## Ta2VN3 (space group #187)
r²SCAN results
volume per atom: 10 Å3/atom

## HfIr3 (space group Pm-3m)
PBEsol results
remark: doubtful: the k-mesh, or the interpolation on it, may be too coarse
electron-phonon coupling parameter: 0.381

## 3C-SiC
PBEsol results
remark: without LO-TO splitting
maximum zone-center phonon frequency (no LO-TO splitting): 789 cm^-1
measured: highest zone-centre phonon 797.5 cm⁻¹ (3C (zinc blende), 292 K, FTIR reflectance)

## fluorite CdF2, (001) in-plane biaxial strain of +0.75%
PET-OMat-S (machine-learned potential) results
volume per atom: 14 Å3/atom
measured: unstrained CdF2 (Fm-3m): volume 13.03 Å³/atom (diffraction)

## MgGeS3 (space group #148)
PBEsol results
conduction-band effective mass: 0.47 m0

## rock-salt SrSe
optB88-vdW results
volume per atom: 31 Å3/atom
measured: volume 30.23 Å³/atom (diffraction)

## ordered In0.5Ga0.5N (space group #115)
PET-MAD-S 1.6 (machine-learned potential) results
formation energy per atom: -0.3 eV/atom

## TiSiC2 (space group #156), +1.5% uniaxial deformation along [11-20]
MS2 results
remark: doubtful: the k-points may have missed a band edge, or a crossing of bands
hole effective mass mh* harmonically averaged over directions: 0.420 m0

## LaRhSi3 (space group #107)
r²SCAN results
electronic DOS in a window of about ±0.2 eV centered on the Fermi energy: 0.335 states/eV per atom
direction-averaged ωp: 4.232 eV
in-plane Drude plasma frequency: 4.356 eV
c-axis Drude plasma frequency: 3.973 eV
directionally averaged resistivity–mean free path product: 17.15 10⁻¹⁶ Ω m²
(ρλ)_ab: 16.58 10⁻¹⁶ Ω m²

## WNbCSi (space group #156)
PBE results
volume per atom: 13 Å3/atom

## PdAuSnSb (space group #156)
PBEsol results
C13: 76.05 GPa
C33: 186.6 GPa
C44: 34.71 GPa
direction-averaged ωp: 6.468 eV
in-plane Drude plasma frequency: 6.889 eV
c-axis Drude plasma frequency: 5.531 eV

## ordered GeS0.5Te0.5 (space group #160), (0001) in-plane biaxial strain of +1.5%
LDA results
hole effective mass mh* harmonically averaged over directions: 0.111 m0
strain energy: 3.615 meV atom⁻¹
mean biaxial stress (tension positive): 1.711 GPa

## YMg (space group R-3m)
PBEsol results
a: 5.317 Å
unit cell dimension c: 6.502 Å
calculated density: 3.543 g cm⁻³
mean nearest-neighbor separation: 3.251 Å
mean nearest-neighbour (NN) distance of magnesium for a coordination number of 8: 3.254 Å

## AgAlS2 (space group #156), +1.5% uniaxial deformation along [0001]
MACE-MPA-0 (machine-learned potential) results
strain energy: 1.697 meV atom⁻¹
axial stress under uniaxial loading (tensile positive): 1.920 GPa

## cubic Mg2Ge, pressure: 1.5 GPa
PBE results
B0: 56 GPa
measured: Mg2Ge (Fm-3m) at ambient pressure: bulk modulus 54.6 GPa (Voigt average from measured stiffnesses)

## Mg2Cd (space group #225)
LDA results
electronic DOS in a window of about ±0.2 eV centered on the Fermi energy: 0.478 states/eV per atom
Fermi velocity averaged over the Fermi surface: 9.479 10⁵ m/s
direction-averaged ωp: 7.279 eV
directionally averaged resistivity–mean free path product: 9.727 10⁻¹⁶ Ω m²

## vacancy-ordered double perovskite Cs2ZrCl6
LAK results
theoretical direct band gap: 4.146 eV
measured: Cs2ZrCl6 (Fm-3m): optical gap 4.77 eV (nanostructure, UV-visible absorption onset)

## zircon-type ScPO4 (space group #141)
PBE results
formation energy per atom: -2.8 eV/atom

## PdTe2 (space group #164)
r²SCAN results
electron-phonon resistivity at 300 K: 24 micro-ohm cm
measured: resistivity 23 μΩ cm (single crystal, 295 K, electrical transport)

## GeC (space group #166), +3% uniaxial deformation along [1-100]
LDA results
remark: doubtful
conduction-band effective mass: 0.34 m0

## BeZnSe2 (space group #160), (0001) in-plane biaxial strain of +0.5%
PBEsol results
Voigt–Reuss–Hill shear modulus: 37.02 GPa
Hill Young's modulus EH: 94.26 GPa
C11: 120.8 GPa
C12: 42.97 GPa
C13: 38.39 GPa

## zinc-blende BP, pressure: 10 GPa
PBE results
conduction-band effective mass: 0.31 m0
measured: BP (zincblende, F-43m) at ambient pressure: electron mass 0.67 m_e (300 K)

## ZrSiC2 (space group #160)
LDA results
remark: doubtful: it includes the strain energy of another functional's geometry
formation energy per atom: 0.0 eV/atom

## C (space group #227), uniaxial [001] strain of +1.6%, laterally clamped
PBEsol results
strain energy: 3.560 meV atom⁻¹
axial stress under uniaxial loading (tensile positive): 16.84 GPa